{"formula": "Mg2PtSn", "sg": "P63/mmc", "xc": "PET-OMat-S (machine-learned potential)", "remark": "without LO-TO splitting", "highest phonon wavenumber at q = 0 (without LO–TO splitting) [cm-1]": 300}
{"formula": "Mg1 Ni1 O3", "sg": "#148", "xc": "PBEsol", "remark": "without LO-TO splitting", "highest phonon wavenumber at q = 0 (without LO–TO splitting) [cm-1]": 669}
{"formula": "O3 Sn1 Ti1", "sg": "#11", "lab value": "O3 Sn1 Ti1 (R-3): highest zone-centre phonon = 706 cm⁻¹ (powder, 300 K, Raman)", "xc": "SevenNet-l3i5 (machine-learned potential)", "remark": "without LO-TO splitting", "highest phonon wavenumber at q = 0 (without LO–TO splitting) [cm-1]": 746}
{"formula": "ordered CrSeCl₀.₅I₀.₅", "sg": "#25", "xc": "rVV10", "remark": "without LO-TO splitting", "highest phonon wavenumber at q = 0 (without LO–TO splitting) [cm-1]": 293}
{"formula": "V3AgS6", "sg": "R-3", "xc": "PET-OMat-S (machine-learned potential)", "remark": "without LO-TO splitting", "highest phonon wavenumber at q = 0 (without LO–TO splitting) [cm-1]": 407}
{"formula": "Fr2Na3I5", "sg": "C2/m", "xc": "PBEsol", "remark": "without LO-TO splitting", "highest phonon wavenumber at q = 0 (without LO–TO splitting) [cm-1]": 155}
{"formula": "As2 Ge1 Hf6", "sg": "#189", "xc": "PBEsol", "remark": "without LO-TO splitting", "highest phonon wavenumber at q = 0 (without LO–TO splitting) [cm-1]": 290}
{"formula": "Al6 Cu1 Rh5", "sg": "#71", "xc": "SevenNet-l3i5 (machine-learned potential)", "remark": "without LO-TO splitting", "highest phonon wavenumber at q = 0 (without LO–TO splitting) [cm-1]": 338}
{"formula": "Rh3 Sn1", "sg": "#221", "xc": "PBEsol", "remark": "without LO-TO splitting", "highest phonon wavenumber at q = 0 (without LO–TO splitting) [cm-1]": 221}
{"formula": "Ta6Al7", "sg": "R-3m", "xc": "PBEsol", "remark": "without LO-TO splitting", "highest phonon wavenumber at q = 0 (without LO–TO splitting) [cm-1]": 531}
{"formula": "Sb1 Se1 Zr1", "sg": "#71", "xc": "PBEsol", "remark": "without LO-TO splitting", "highest phonon wavenumber at q = 0 (without LO–TO splitting) [cm-1]": 250}
{"formula": "AgCu9", "sg": "P4/m", "xc": "SevenNet-l3i5 (machine-learned potential)", "remark": "without LO-TO splitting", "highest phonon wavenumber at q = 0 (without LO–TO splitting) [cm-1]": 250}
{"formula": "Nb3CN2", "sg": "P-62m", "xc": "PBEsol", "remark": "without LO-TO splitting", "highest phonon wavenumber at q = 0 (without LO–TO splitting) [cm-1]": 627}
{"formula": "NiAgCu4Al2", "sg": "R3m", "xc": "PBEsol", "remark": "without LO-TO splitting", "highest phonon wavenumber at q = 0 (without LO–TO splitting) [cm-1]": 307}
{"formula": "Ga1 Mo1 Ta2", "sg": "#123", "xc": "PET-MAD-S 1.6 (machine-learned potential)", "remark": "without LO-TO splitting", "highest phonon wavenumber at q = 0 (without LO–TO splitting) [cm-1]": 222}
{"formula": "Ag9Cu", "sg": "P4/mmm", "xc": "PBEsol", "remark": "without LO-TO splitting", "highest phonon wavenumber at q = 0 (without LO–TO splitting) [cm-1]": 199}